CoPt2NiAl4 [I4mm] by PBEsol -> E_form -0.8 eV per atom
chalcopyrite copper indium sulfide by PBE -> E_form -0.5 eV per atom [observed: formation enthalpy = -221.7 kJ/mol]
Ho2Cr2O7 [I41/a] by PBE+U -> E_form -3.0 eV per atom
AlC₂V [P3m1, no. 156] by rSCAN (remark: doubtful: it includes the strain energy of another functional's geometry) -> E_form 0.0 eV per atom
CdGe₂SnTe₅ [P3m1, no. 156] by PBE (remark: doubtful: it includes the strain energy of another functional's geometry) -> E_form -0.1 eV per atom
ordered In₀.₅Ga₀.₂₅Al₀.₂₅As [Cm, no. 8] by PET-MAD-S 1.6 (machine-learned potential) -> E_form -0.4 eV per atom
BaCu [P6₃/mmc, no. 194] by PBE+SOC -> E_form -0.1 eV per atom
CrSi₂ (chromium disilicide) [Fm-3m, no. 225] by PBEsol (remark: doubtful: it includes the strain energy of another functional's geometry) -> E_form 0.1 eV per atom [observed: CrSi2 (P6222): formation enthalpy = -23.1 kcal/mol (298 K)]
CSnVZr [Pmm2, no. 25] by PBE -> E_form 0.6 eV per atom
SnGeO2 [P4/nmm] by rev-vdW-DF2 -> E_form -1.3 eV per atom
Pb2HfSnO6 [I4mm] by PBE (remark: doubtful: it includes the strain energy of another functional's geometry) -> E_form -1.9 eV per atom
AlBN₂ [C2/m, no. 12] by PET-OMAD-S (machine-learned potential) (remark: doubtful: it includes the strain energy of another functional's geometry) -> E_form -0.9 eV per atom
Bi3TaO7 [P-1] by SevenNet-0+D3(BJ) (machine-learned potential) -> E_form -1.9 eV per atom
GeHgOSn [R3m, no. 160] by r2SCAN -> E_form -0.2 eV per atom
beta-tungsten diphosphide by MACE-MPA-0 (machine-learned potential) -> E_form -0.4 eV per atom
Ba₂NbO₆P [P4/mmm, no. 123] by MACE-MPA-0 (machine-learned potential) (remark: doubtful: it relaxed to a cell whose proportions differ from the given one's by over 8%) -> E_form -2.4 eV per atom
ordered W₀.₂₅Mo₀.₇₅Si₂ [C2/m, no. 12] by LDA (remark: doubtful: it includes the strain energy of another functional's geometry) -> E_form -0.6 eV per atom
Cr₂Cu₃F₁₂Li [Cmmm, no. 65] by PBE+U -> E_form -2.5 eV per atom
AlCo₆Ta [P-6m2, no. 187] by PBEsol -> E_form -0.2 eV per atom
rutile SnO2 [P42/mnm] by PBE (remark: doubtful: it includes the strain energy of another functional's geometry) -> E_form -1.6 eV per atom [observed: formation enthalpy = -577.63 kJ/mol (tetragonal, 298 K)]
As₃Ga₂In₄P₃ [Cm, no. 8] by PBEsol -> E_form -0.2 eV per atom
AlB₅N₆ [P-62m, no. 189] by rVV10 -> E_form -1.1 eV per atom
CuInP₄Sn₂ [I-4, no. 82] by LDA (remark: doubtful: it includes the strain energy of another functional's geometry) -> E_form -0.1 eV per atom
InLa₂O₆Sc [Fm-3m, no. 225] by MACE-MPA-0 (machine-learned potential) -> E_form -2.9 eV per atom